Calculated properties

Crystal, Space group, System, Theory, Mean atomic volume [Å3/atom], observed
monoclinic Ag2Ga2SeSTe2, "C2, no. 5", -, r2SCAN meta-GGA, 26.6, -
spinel nickel germanate, -, +1% isotropic strain within the (001) plane, GGA-PBEsol, 9.9, -
hexagonal LaCuAs, "P63/mmc, no. 194", -, optPBE-vdW, 22.0, -
monoclinic AgInTe2O8, "C2/m, no. 12", +1.5% isotropic strain within the (001) plane, HSE06 hybrid DFT, 17.8, -
CdAlPSe, R3m, -, r2SCAN meta-GGA, 23.9, -
hexagonal BaMgOS, "P63mc, no. 186", -, r2SCAN meta-GGA, 22.6, -
double perovskite Ba2ScNbO6, -, -, optB88-vdW, 14.2, -
In2Al2As3Sb, R3m, -, rev-vdW-DF2, 27.6, -
orthorhombic ZnTe (zinc telluride), "Pmmn, no. 59", -, PET-OMat-S (machine-learned potential), 32.3, ZnTe (F-43m): volume = 28.22 Å³/atom (diffraction)
monoclinic Zr3S3Se2Te, "Cm, no. 8", +0.75% isotropic strain within the (001) plane, rVV10, 26.1, -
Ag2HgSnS2Se2, Fmm2, +2.4% biaxial strain in the (001) plane, GGA-PBEsol, 25.8, -
Cu2Al2SeS3, C2, -, HSE06 hybrid DFT, 19.4, -
rhombohedral TaZrCrMo3, "R3m, no. 160", -, r2SCAN+rVV10, 16.7, -
tetragonal PdNiSn4, "P4/mmm, no. 123", -, HSE06 hybrid DFT, 21.3, -
orthorhombic FePt5, "Cmmm, no. 65", -, GGA-PBEsol, 14.6, -
tetragonal Be2SnGeP4, "I-4, no. 82", -, SOGGA11, 18.5, -
monoclinic Sc3AlGeO8, "Cm, no. 8", -, MACE-MPA-0+D3(BJ) (machine-learned potential), 11.3, -
YNi2GeP, I4mm, -, vdW-DF3-opt1, 14.7, -
tetragonal Cu2HgPbS4, "I-42m, no. 121", -, SevenNet-0 (machine-learned potential), 22.9, -
trigonal GaAl2P2As, "P3m1, no. 156", +1.5% isotropic strain within the (0001) plane, GGA-PBEsol, 21.6, -
orthorhombic RuW2C2N, "Amm2, no. 38", -, SOGGA, 10.0, -
monoclinic CaO2 (calcium peroxide), "C2/c, no. 15", -, r2SCAN+rVV10, 12.5, -
rhombohedral ZnSnBi2, "R3m, no. 160", -, r2SCAN+SOC, 34.9, -
orthorhombic Ta2NbN3, "Ima2, no. 46", -, r2SCAN meta-GGA, 11.4, -
tetragonal ordered Hf2Ge0.5Si0.5, "I422, no. 97", -, DFT-LDA, 18.0, -
monoclinic Ru2TiMoSi4, "Pm, no. 6", -, MACE-MPA-0 (machine-learned potential), 13.6, -
cubic ZrAu2Al, "Fm-3m, no. 225", -, DFT-LDA, 17.4, -
Ru2GaGe, Fm-3m, -, GGA-PBEsol, 13.4, -
Ge2SeTe, R3m, -1.5% uniaxial strain along [1-100], rVV10, 28.2, -
tetragonal Ba2GaO3Cl, "P4/nmm, no. 129", -, GGA-PBEsol, 17.3, -
tetragonal Sc4ZrRh, "P4/mmm, no. 123", -, HSE06 hybrid DFT, 22.2, -
orthorhombic KPS3, "Immm, no. 71", -, DFT-LDA, 23.0, -